Calculated properties

We ran HSEsol on the (0001) face of rhombohedral Ti₂VMo₂ [No. 166] (4.5-Å-thick slab) and found that its calculated energy band gap is 0.00 eV.
When a sheet of orthorhombic ordered W₀.₅Mo₀.₅S₁.₅Se₀.₅ [No. 26] (1L) is calculated with HSE06+D3, the calculated energy band gap is 2.29 eV.
We ran sX-LDA on orthorhombic ordered Si₀.₅Ge₀.₂₅Sn₀.₂₅ [No. 40] and found that its calculated energy band gap is 0.00 eV.
We ran GGA-PBEsol on triclinic In₄Ga₂ScAlO₁₂ [No. 1] (remark: doubtful: it relaxed to a cell whose proportions differ from the given one's by over 8%) and found that its calculated energy band gap is 1.67 eV.
When a (010) film of GaAlN2 (about 8 Å thick) is calculated with TASK, the calculated energy band gap is 3.14 eV.
When Nb3Ga2C [P4132] is calculated with PBEsol+DMFT, the calculated energy band gap is 0.00 eV.
When Fe2PtAu [P4/mmm] is calculated with PBEsol+SOC, the calculated energy band gap is 0.00 eV.
When the (110) face of Heusler MnPd₂Sn (8.9-Å-thick slab) is calculated with GGA-PBEsol, the calculated energy band gap is 0.00 eV.
We ran HSE on monoclinic Cs₃RbRhO₄ [No. 8] and found that its calculated energy band gap is 2.43 eV.
We ran HSE on Sc2Ni2Se7 [Fd-3m] and found that its calculated energy band gap is 0.00 eV.
We ran rev-vdW-DF2 on LuInI6 [C2] and found that its calculated energy band gap is 1.35 eV.
We ran HSEsol+SOC on trigonal Hg₃S₂Se [No. 156] and found that its calculated energy band gap is 0.23 eV.
We ran GGA-PBEsol on monoclinic BaIn₃Bi₂ [No. 12] and found that its calculated energy band gap is 0.00 eV.
When tetragonal Ni₄Cu₃Zn [No. 139] is calculated with SOGGA, the calculated energy band gap is 0.00 eV.
Experimentally, bulk In2S3 (beta, tetragonal, I41/amd) has a band gap of 2.0 eV (single crystal, optical absorption). When a sheet of In2S3 [Pbam] (2 layers) is calculated with HSE06+D3(BJ), the calculated energy band gap is 2.51 eV.
When bulk Gd2CuO4 (I4/mmm) is measured, the band gap is 1.41 eV (powder, diffuse reflectance). We ran GGA-PBEsol on the (100) face of tetragonal Gd₂CuO₄ [No. 139] (5.8-Å-thick slab) and found that its calculated energy band gap is 0.00 eV.
We ran HSE on the (001) face of tetragonal Fe₈Sn [No. 139] (7.1-Å-thick slab) and found that its calculated energy band gap is 0.00 eV.
When a (010) film of Au₃In₅Sn (t_film ≈ 14 Å, surface ∥ parent {110}_cubic, outermost In → Al) is calculated with HSE, the calculated energy band gap is 0.00 eV.
We ran r2SCAN+SOC on the (110) face of cubic AgAuSn [No. 216] (13.6-Å-thick slab) and found that its calculated energy band gap is 0.00 eV.
When monoclinic PbCdSn₂S₄ [No. 6] is calculated with HSE, the calculated energy band gap is 0.40 eV.
When the (110) surface of Co2ZnGe [P4/mmm] (8.0 Å film) is calculated with HISS, the calculated energy band gap is 0.00 eV.
When orthorhombic SnSO [No. 74] is calculated with HSE, the calculated energy band gap is 1.93 eV.
When rhombohedral Mo₂O₃ [No. 167] is calculated with r²SCAN, the calculated energy band gap is 0.00 eV.
We ran HSE on the (010) face of orthorhombic BaAg₂HfSe₄ [No. 23] (11.4-Å-thick slab) and found that its calculated energy band gap is 2.25 eV.
We ran HISS on a (110) film of MgScRhPd (about 11 Å thick, with Cd for the outermost Mg) and found that its calculated energy band gap is 0.00 eV.
When the (112̄0) face of rhombohedral Cu₃Al₄ [No. 166] (4.2-Å-thick slab) is calculated with HSE, the calculated energy band gap is 0.00 eV.
We ran rVV10 on a sheet of MgV2Cl6 [C2/m] (2 layers) (remark: not the ground state) and found that its calculated energy band gap is 1.43 eV.
When zinc-blende SnC is calculated with r2SCAN-L, the calculated energy band gap is 0.75 eV.
Experimentally, bulk BiOBr (matlockite, P4/nmm) has a band gap of 2.7 eV (approximate value). We ran HSE06+D3 on a sheet of tetragonal BiOBr [P4/nmm] (3 layers) and found that its calculated energy band gap is 3.25 eV.
When monoclinic LuPd₃Au [No. 8] is calculated with HISS, the calculated energy band gap is 0.00 eV.
We ran r²SCAN on Mg2Cd2S2TeSe [P4/mmm] and found that its calculated energy band gap is 0.00 eV.
We ran HSE on Pd3Te2 [R32] and found that its calculated energy band gap is 0.00 eV.